Ni4Si3Ge (Pm), +2% axial strain in the [100] direction
functional: GFN1-xTB (tight binding)
remark: doubtful: it relaxed to a cell whose proportions differ from the given one's by over 8%
atomic volume: 14 Å³/atom

Ba2ZrHfO6 (P4/mmm)
functional: SevenNet-l3i5+D3(BJ) (machine-learned potential)
remark: without LO-TO splitting
highest Γ-point phonon frequency: 714 1/cm

Heusler MnNi2Si
functional: SevenNet-l3i5 (machine-learned potential)
remark: without LO-TO splitting
highest Γ-point phonon frequency: 234 1/cm

MnCoSn2O6 (R3), (0001) in-plane biaxial strain of -2.4%
functional: DFT (PBEsol)
strain perpendicular to the (0001) plane: 2.692 %

AuScAsCl (P3m1)
functional: DFT-LDA
remark: doubtful: it relaxed to a cell whose proportions differ from the given one's by over 8%
atomic volume: 22 Å³/atom

Hf2Ti2C3N (R-3m)
functional: PET-OMAD-S (machine-learned potential)
formation energy per atom: -1.2 eV per atom

Al4TeSe2S, freestanding sheet, +4% in-plane uniaxial strain perpendicular to the shortest lattice vector
functional: PBEsol+D3
remark: doubtful
electron affinity χ: 4.0 eV

ScInN2 (R-3m)
functional: DFT (PBE)
remark: without LO-TO splitting
highest Γ-point phonon frequency: 564 1/cm

GaInAsSb (P3m1), (0001) in-plane biaxial strain of -0.75%
functional: DFT (PBE)
calculated band-gap energy: 0.0 eV

cristobalite-type BPO4 (I-4)
functional: BLYP
calculated Eg^dir: 7.262 eV

Pb7GeO8 (Cm)
functional: HSE06@PBE
calculated band-gap energy: 2.0 eV

Ca2GaGe (Amm2)
functional: PET-OMAD-S (machine-learned potential)
formation energy per atom: -0.6 eV per atom

alpha-quartz SiO2, -1.5% axial strain in the [1-100] direction
functional: PET-OMAD-S (machine-learned potential)
atomic volume: 13 Å³/atom
experiment: unstrained SiO2 (P3221): volume = 12.56 Å³/atom (298 K, diffraction)

SiGe (R-3m)
functional: GFN1-xTB (tight binding)
remark: without LO-TO splitting
highest Γ-point phonon frequency: 389 1/cm
experiment: Si0.5Ge0.5 (diamond-type random alloy, Fd-3m): highest zone-centre phonon = 490 cm⁻¹ (film, 300 K, Raman scattering)

alpha-Si3N4, -3.6% biaxial strain parallel to (0001), zero out-of-plane strain
functional: GFN1-xTB (tight binding)
strain energy: 42.20 meV per atom
mean in-plane stress (negative in compression): -17.41 GPa

Mg6Zn2PN (P4/mmm), at the lattice parameters of Mg6Zn2BN
functional: PET-OMat-S (machine-learned potential)
elastic stiffness constant C44: 23.63 GPa

CsLiTaNbO6 (R3m)
functional: revTPSS
remark: doubtful: it includes the strain energy of another functional's geometry
formation energy per atom: -2.4 eV per atom

Sb4S3Se3 (P2_1/m), (001) in-plane biaxial strain of -1%
functional: PBE+D3(BJ)
atomic volume: 25 Å³/atom

Sr2TiSnO6 (P4/mmm), +3.38% [001]/[100] shear strain
functional: HSEsol
calculated band-gap energy: 4.4 eV

Sb2S3, freestanding sheet, -2% in-plane uniaxial strain perpendicular to the shortest lattice vector
functional: DFT (PBEsol)
effective mass of electrons: 0.19 m0

ScBi2AlO6 (R3)
functional: SevenNet-0 (machine-learned potential)
bulk modulus B0: 102 GPa

PbTi2ZrO6 (I-42m)
functional: DFT (PBEsol)
formation energy per atom: -2.6 eV per atom

tetragonal Ru2Si3
functional: DFT (PBEsol)
a: 5.550 Å
c: 8.848 Å
density: 6.980 g/cm³
mean nearest-neighbor separation: 2.320 Å
minimum first-shell coordination distance d_min of Si: 2.297 Å
largest Si–ligand distance in the first coordination shell: 2.420 Å
experiment: a = 5.52 Å (tetragonal), density = 6.96 g/cm³ (tetragonal, 300 K)

RuCo3N (C2)
functional: HSE06 hybrid DFT
calculated band-gap energy: 0.0 eV

RuIrSi2 (P2_1)
functional: MACE-MPA-0 (machine-learned potential)
remark: without LO-TO splitting
highest Γ-point phonon frequency: 370 1/cm

Pb3CdS4 (R-3m), (0001) in-plane biaxial strain of +1%
functional: DFT (PBE)
a: 4.200 Å
c: 40.30 Å
density: 6.977 g/cm³
mean nearest-neighbor separation: 2.927 Å
minimum first-shell coordination distance d_min of Pb: 2.990 Å
largest Pb–ligand distance in the first coordination shell: 3.004 Å

CeSn3 (Pm-3m)
functional: DFT (PBEsol)
electronic density of states near the Fermi level (within about 0.2 eV): 1.334 states/eV per atom
GH: 39.41 GPa
E_Hill: 100.0 GPa
elastic stiffness constant C11: 109.5 GPa
elastic stiffness constant C12: 53.35 GPa
elastic stiffness constant C44: 49.46 GPa
experiment: Young's modulus = 69 GPa (nanoindentation), C11 = 81 GPa

CsTlTiCl6 (P3m1)
functional: DFT (PBEsol)
elastic stiffness constant C33: 11.89 GPa
elastic stiffness constant C44: 2.90 GPa
Hill-averaged Poisson ratio: 0.278
polycrystalline longitudinal sound velocity: 2.108 km/s
transverse elastic wave velocity in the polycrystal: 1.169 km/s
Debye characteristic temperature from elastic data: 128.1 K

BaSrTa2O6 (P4/mmm)
functional: RPBE
remark: doubtful: it includes the strain energy of another functional's geometry
formation energy per atom: -2.8 eV per atom

BaSiCO (P3m1)
functional: r2SCAN meta-GGA
remark: doubtful: it includes the strain energy of another functional's geometry
formation energy per atom: 0.1 eV per atom

InAl2As3 (P3m1)
functional: MACE-MPA-0 (machine-learned potential)
elastic stiffness constant C44: 23.40 GPa
Hill-averaged Poisson ratio: 0.320
hardness (Vickers, empirical estimate): 4.155 GPa
polycrystalline longitudinal sound velocity: 4.902 km/s
transverse elastic wave velocity in the polycrystal: 2.523 km/s
Debye characteristic temperature from elastic data: 286.9 K

KAs4O6I (P6/mmm)
functional: DFT (PBE)
density: 3.894 g/cm³
mean nearest-neighbor separation: 2.114 Å
a: 5.370 Å
c: 9.592 Å
mean I-site bond distance (CN = 24): 3.887 Å
experiment: a = 5.27, c = 9.157 Å (diffraction)